{"formula": "YbP", "sg": "Fm-3m", "xc": "vdW-DF-cx", "formation energy from the elements [eV/atom]": -1.28}
{"formula": "tetragonal dimanganese antimonide", "sg": "#129", "xc": "AM05", "lattice parameter a [Å]": 3.885, "length of lattice vector c [Å]": 5.939, "measured": "a = 4.1 Å"}
{"formula": "NbCo3", "sg": "#186", "xc": "vdW-DF-cx", "formation energy from the elements [eV/atom]": -0.12, "measured": "NbCo3 (phase not stated): formation enthalpy = -14.1 kcal/mol (298 K)"}
{"formula": "cubic strontium fluoride", "case": "geometry optimized with r2SCAN", "xc": "CAM-B3LYP", "calculated smallest direct gap [eV]": 12.24}
{"formula": "bismuth copper oxyselenide", "sg": "#129", "xc": "B3LYP", "calculated bandgap energy [eV]": 1.33, "measured": "band gap = 0.8 eV (ZrSiCuAs type, indirect)"}
{"formula": "rhombohedral titanium trifluoride", "xc": "MS2", "volume [Å³/atom]": 15.0, "measured": "volume = 14.53 Å³/atom (diffraction)"}
{"formula": "Na2ZnGe2S6", "sg": "#9", "case": "geometry optimized with r2SCAN", "xc": "G₀W₀@HSE06", "calculated bandgap energy [eV]": 4.41, "measured": "band gap = 3.25 eV"}
{"formula": "NdN", "sg": "Fm-3m", "xc": "RPBE", "remark": "4f levels left out", "calculated bandgap energy [eV]": 0.00}
{"formula": "LiCrGe2O6", "sg": "P21/c", "xc": "RPBE", "spin moment of chromium [μ_B]": 2.37, "measured": "ordered moment = 2.33 μB (for Cr)"}
{"formula": "siderite (FeCO3)", "sg": "R-3c", "xc": "r2SCAN0", "calculated bandgap energy [eV]": 4.99}
{"formula": "α-potassium bifluoride", "sg": "#140", "xc": "PBE", "calculated bandgap energy [eV]": 6.89}
{"formula": "α-cobalt", "sg": "#194", "xc": "optB88-vdW", "K0 [GPa]": 221, "measured": "bulk modulus = 191.4 GPa (isothermal)"}
{"formula": "Ti5Ge3", "sg": "P63/mcm", "xc": "AM05", "magnetization M [μB/atom]": 0.00}
{"formula": "gamma-germanium nitride", "sg": "#227", "xc": "LAK", "effective isotropic shear modulus μ [GPa]": 181, "E_iso [GPa]": 431, "ν (polycrystalline)": 0.192, "elastic stiffness coefficient c11 [GPa]": 392, "elastic stiffness coefficient c12 [GPa]": 153, "elastic stiffness coefficient c13 [GPa]": 153, "measured": "shear modulus = 141 GPa (γ, spinel, nanoindentation)"}
{"formula": "calcium metavanadate", "sg": "#12", "case": "geometry optimized with r2SCAN", "xc": "TASK", "calculated bandgap energy [eV]": 3.56}
{"formula": "iron oxychloride", "sg": "#59", "xc": "r2SCAN+D4, Reuss's bound, as under hydrostatic pressure", "K0 [GPa]": 27, "measured": "bulk modulus = 45 GPa (FeOCl type, 6 K, XRD equation of state)"}
{"formula": "antimony sulfobromide", "sg": "#62", "case": "after r2SCAN+rVV10 structural relaxation", "xc": "QSGW with the vertex", "calculated bandgap energy [eV]": 2.77, "measured": "band gap = 2.22 eV"}
{"formula": "Nb4AlC3", "sg": "#194", "xc": "revPBE", "lattice parameter a [Å]": 3.157, "length of lattice vector c [Å]": 24.402, "measured": "a = 3.13, c = 24.121 Å (powder, X-ray diffraction)"}
{"formula": "zinc-blende indium arsenide", "xc": "r2SCANh", "calculated smallest direct gap [eV]": 0.53, "measured": "band gap = 0.36 eV (sphalerite, at Γ)"}
{"formula": "K4Ge(P2S6)2", "sg": "#15", "xc": "RPBE", "remark": "it relaxed far from the starting structure", "formation energy from the elements [eV/atom]": -0.66}
{"formula": "L12 CrPt3", "xc": "B3LYP", "lattice parameter a [Å]": 3.977, "measured": "a = 3.874 Å (quoted Cr-Cr distance along the cube edge)"}
{"formula": "lithium tetraborate", "sg": "#110", "xc": "r2SCAN", "volume [Å³/atom]": 9.0, "measured": "volume = 8.85 Å³/atom (diffraction)"}
{"formula": "chalcopyrite copper indium telluride", "xc": "r2SCAN+D3", "lattice parameter a [Å]": 6.196, "length of lattice vector c [Å]": 12.410, "measured": "a = 6.179, c = 12.36 Å (tetragonal)"}
{"formula": "Cr2O3", "sg": "R-3c", "case": "on the r2SCAN+U structure", "xc": "r2SCAN0", "calculated bandgap energy [eV]": 6.08, "measured": "band gap = 3.5 eV (eskolaite)"}
{"formula": "CoCO3", "sg": "R-3c", "xc": "r2SCAN0", "effective isotropic shear modulus μ [GPa]": 66.1, "E_iso [GPa]": 171, "ν (polycrystalline)": 0.297, "elastic stiffness coefficient c11 [GPa]": 284, "elastic stiffness coefficient c12 [GPa]": 117, "elastic stiffness coefficient c13 [GPa]": 87.2}
{"formula": "antifluorite magnesium stannide", "sg": "#225", "xc": "r2SCAN+D4", "calculated bandgap energy [eV]": 0.21, "measured": "band gap = 0.36 eV (antifluorite, 0 K)"}
{"formula": "chalcopyrite copper gallium sulfide", "xc": "vdW-DF3-opt2", "effective isotropic shear modulus μ [GPa]": 35.4, "E_iso [GPa]": 92.7, "ν (polycrystalline)": 0.309, "elastic stiffness coefficient c11 [GPa]": 109, "elastic stiffness coefficient c12 [GPa]": 65.5, "elastic stiffness coefficient c13 [GPa]": 66.6}
{"formula": "rock-salt barium sulfide", "xc": "revPBE", "optical permittivity ε_opt": 4.60, "measured": "electronic permittivity = 4.64 (rock-salt)"}
{"formula": "FeTe2O5Br", "sg": "#14", "xc": "r2SCAN+U+rVV10", "volume [Å³/atom]": 16.6, "measured": "volume = 16.67 Å³/atom (291 K, diffraction)"}
{"formula": "Heusler Pd2ZrAl", "sg": "#225", "xc": "MS2", "formation energy from the elements [eV/atom]": -0.82}
{"formula": "Na2ZnGe2Se6", "sg": "#140", "xc": "BEEF-vdW", "lattice parameter a [Å]": 7.980, "length of lattice vector c [Å]": 19.194, "measured": "a = 7.757, c = 18.734 Å (293 K, diffraction)"}
{"formula": "karrooite (magnesium dititanate)", "sg": "#63", "xc": "vdW-DF3-opt2", "calculated smallest direct gap [eV]": 2.85, "measured": "band gap = 3.6 eV (298 K)"}